Task: estimate the DFT-r2SCAN result for TaW4MoAs6 (P3m1, trigonal) (under uniaxial strain of +1.6% in the [0001] direction).
Answer: a 3.025 angstrom, c lattice constant 26.72 angstrom, density 11.46 g cm⁻³, average nearest-neighbor distance 2.543 angstrom, min. W–1NN distance 2.530 angstrom and distance from tungsten to the furthest atom in its first coordination sphere 2.572 angstrom

Task: estimate the DFT-r2SCAN result for Ba5Bi2OSe (P4/mmm).
Answer: a 5.213 angstrom, c lattice constant 12.63 angstrom, density 5.805 g cm⁻³ and average nearest-neighbor distance 3.144 angstrom

Task: estimate the DFT-r2SCAN result for CoCu3Al4 (P4/mmm).
Answer: a 2.897 angstrom, c lattice constant 11.93 angstrom, density 5.928 g cm⁻³ and average nearest-neighbor distance 2.514 angstrom

Task: estimate the DFT-PBEsol result for L10 NiFe.
Answer: a 2.467 angstrom, c lattice constant 3.534 angstrom, density 8.842 g cm⁻³, average nearest-neighbor distance 2.467 angstrom, min. Ni–1NN distance 2.467 angstrom and distance from nickel to the furthest atom in its first coordination sphere 2.483 angstrom
In experiments on NiFe (P4/mmm), a = 2.533, c = 3.582 Å (tetrataenite, X-ray diffraction). In experiments on NiFe (tetrataenite, P4/mmm), the density is 8.275 g/cm³ (calculated from cell).

Q: What does DFT-HSE06 give for MgWN2 (P63/mmc) (+1% biaxial strain in the (0001) plane)?
A: The a is 2.929 angstrom, the c lattice constant is 10.51 angstrom, the density is 10.05 g cm⁻³, the average nearest-neighbor distance is 2.132 angstrom, the min. Mg–1NN distance is 2.159 angstrom and the distance from magnesium to the furthest atom in its first coordination sphere is 2.159 angstrom.
Experiment gives unstrained MgWN2 (P63/mmc) a = 2.911, c = 10.586 Å (laboratory powder XRD).

Q: What does DFT-HSE06 give for Pb2Mg2SSe3 (P4mm, tetragonal)?
A: The a is 4.147 angstrom, the c lattice constant is 11.50 angstrom, the density is 6.144 g cm⁻³, the average nearest-neighbor distance is 2.675 angstrom, the min. Se–1NN distance is 2.627 angstrom and the distance from selenium to the furthest atom in its first coordination sphere is 3.367 angstrom.

Q: What does r²SCAN+rVV10 give for Sn2SeTe (Pmn21)?
A: The a is 4.272 angstrom, the unit cell dimension b is 11.89 angstrom, the c lattice constant is 4.731 angstrom, the density is 6.137 g cm⁻³, the average nearest-neighbor distance is 2.846 angstrom and the min. Sn–1NN distance is 2.738 angstrom.

Task: estimate the r²SCAN+rVV10 result for InGa3P4 (P3m1).
Answer: a 3.905 angstrom, c lattice constant 12.94 angstrom, density 4.352 g cm⁻³, average nearest-neighbor distance 2.376 angstrom, min. In–1NN distance 2.471 angstrom and distance from indium to the furthest atom in its first coordination sphere 2.540 angstrom

Task: estimate the DFT-r2SCAN result for W2AuSe4 (Fd-3m, cubic) (remark: doubtful: the cells may be in different spin or electronic states, so their differences needn't come from the stated change).
Answer: a 10.67 angstrom

Q: What does DFT-HSE06 give for β-manganese(II) pyrovanadate (-0.8% biaxial strain parallel to (001))?
A: The a is 6.704 angstrom, the unit cell dimension b is 8.655 angstrom, the c lattice constant is 4.976 angstrom, the density is 3.833 g cm⁻³, the average nearest-neighbor distance is 1.771 angstrom and the min. Mn–1NN distance is 2.111 angstrom.
As measured, Mn2V2O7 (beta, monoclinic, C2/m) has a = 6.713, b = 8.725, c = 4.969 Å (diffraction, on the paper's own axes). As measured, unstrained Mn2V2O7 (thortveitite type, C2/m) has a density of 3.8 g/cm³ (X-ray).

Task: estimate the DFT-r2SCAN result for YCo2Si2 (I4/mmm, tetragonal) (pressurized to 10 GPa).
Answer: a 3.786 angstrom, c lattice constant 9.518 angstrom, density 6.402 g cm⁻³, average nearest-neighbor distance 2.365 angstrom, min. Y–1NN distance 2.941 angstrom and distance from yttrium to the furthest atom in its first coordination sphere 3.041 angstrom
In experiments on YCo2Si2 (I4/mmm) at ambient pressure, a = 3.888, c = 9.734 Å (powder, X-ray diffraction).

Task: estimate the r²SCAN+D3(BJ) result for Hf3Te2 (I4/mmm) (+1.2% biaxial strain in the (001) plane).
Answer: a 3.723 angstrom, c lattice constant 18.06 angstrom, density 10.49 g cm⁻³, average nearest-neighbor distance 2.946 angstrom, min. Te–1NN distance 2.934 angstrom and distance from tellurium to the furthest atom in its first coordination sphere 2.996 angstrom
As measured, unstrained Hf3Te2 (I4/mmm) has a = 3.684, c = 17.901 Å (cell quoted from ICSD entry 75936).

Q: What does DFT-r2SCAN give for InGa3Al3Sb7 (R3m)?
A: The a is 4.397 angstrom, the c lattice constant is 75.36 angstrom, the density is 4.963 g cm⁻³ and the average nearest-neighbor distance is 2.675 angstrom.

Q: What does DFT-PBEsol give for Fe3Co3Pt2 (Fmmm) (-0.75% biaxial strain in the (010) plane)?
A: The a is 7.199 angstrom, the unit cell dimension b is 7.353 angstrom, the c lattice constant is 7.236 angstrom, the density is 12.74 g cm⁻³, the average nearest-neighbor distance is 2.552 angstrom and the min. Fe–1NN distance is 2.552 angstrom.

Task: estimate the DFT-PBEsol result for Fe3Co3Ni (Fmm2).
Answer: a 2.844 angstrom, unit cell dimension b 3.905 angstrom, c lattice constant 27.30 angstrom, density 8.830 g cm⁻³ and average nearest-neighbor distance 2.406 angstrom

Q: What does DFT-PBEsol give for CoNi2 (C2/m, monoclinic)?
A: The a is 7.717 angstrom, the unit cell dimension b is 3.460 angstrom, the c lattice constant is 4.896 angstrom, the density is 9.413 g cm⁻³, the average nearest-neighbor distance is 2.426 angstrom and the ∠(a, c) of the conventional cell is 107.9 deg.

Q: What does DFT-PBEsol give for Ti3Cu2In3 (P-62m, hexagonal) (-0.8% biaxial strain parallel to (0001))?
A: The a is 7.076 angstrom, the c lattice constant is 3.088 angstrom, the density is 7.628 g cm⁻³, the average nearest-neighbor distance is 2.676 angstrom, the min. Ti–1NN distance is 2.639 angstrom and the distance from titanium to the furthest atom in its first coordination sphere is 3.088 angstrom.

Task: estimate the DFT-r2SCAN result for MgScIr4 (F-43m, cubic) (under uniaxial strain of +0.5% in the [111] direction).
Answer: a 7.342 angstrom, density 14.07 g cm⁻³, average nearest-neighbor distance 2.739 angstrom, min. Ir–1NN distance 2.587 angstrom, distance from iridium to the furthest atom in its first coordination sphere 2.605 angstrom and mean strain normal to the load axis -0.141 %

Q: What does r²SCAN+D3(BJ) give for 1T-TiTe2 (P-3m1) (-1% uniaxial strain along [11-20])?
A: The a is 3.773 angstrom, the c lattice constant is 6.579 angstrom, the density is 6.242 g cm⁻³, the average nearest-neighbor distance is 2.756 angstrom, the min. Te–1NN distance is 2.756 angstrom and the distance from tellurium to the furthest atom in its first coordination sphere is 2.763 angstrom.
As measured, unstrained TiTe2 (P-3m1) has a density of 6.24 g/cm³. As measured, unstrained TiTe2 (octahedral coordination, P-3m1) has a = 3.766, c = 6.491 Å.

Task: estimate the DFT-r2SCAN result for SrAg2SiS3Se (P1, triclinic).
Answer: a 6.167 angstrom, unit cell dimension b 6.189 angstrom, c lattice constant 6.192 angstrom, density 4.615 g cm⁻³ and average nearest-neighbor distance 2.369 angstrom

Q: What does DFT-r2SCAN give for Cs2WF5 (P4/mmm, tetragonal) (remark: doubtful: a missing or small moment may come from starting with too little spin, or none)?
A: The a is 6.527 angstrom and the avg. NN distance at the W site (6 neighbors) is 2.054 angstrom.

Task: estimate the r²SCAN+D3(BJ) result for C18H12N4 (P-1, triclinic) (pressurized to 0.5 GPa).
Answer: a 6.303 angstrom, unit cell dimension b 7.398 angstrom, c lattice constant 7.908 angstrom, density 1.376 g cm⁻³, average nearest-neighbor distance 1.140 angstrom and min. C–1NN distance 1.081 angstrom
Experiment gives C18H12N4 (P-1) a = 6.389, b = 7.608, c = 8.311 Å (single crystal, 295 K, single-crystal X-ray diffraction, on the paper's own axes).

Task: estimate the DFT-r2SCAN result for ScTiRu6B (I-4m2, tetragonal).
Answer: a 5.597 angstrom, c lattice constant 7.942 angstrom, density 9.479 g cm⁻³ and average nearest-neighbor distance 2.244 angstrom

Task: estimate the DFT-HSE06 result for BaAl4O7 (C2/c).
Answer: a 13.22 angstrom, unit cell dimension b 9.236 angstrom, c lattice constant 5.618 angstrom, density 3.576 g cm⁻³, average nearest-neighbor distance 1.826 angstrom and ∠(a, c) of the conventional cell 104.7 deg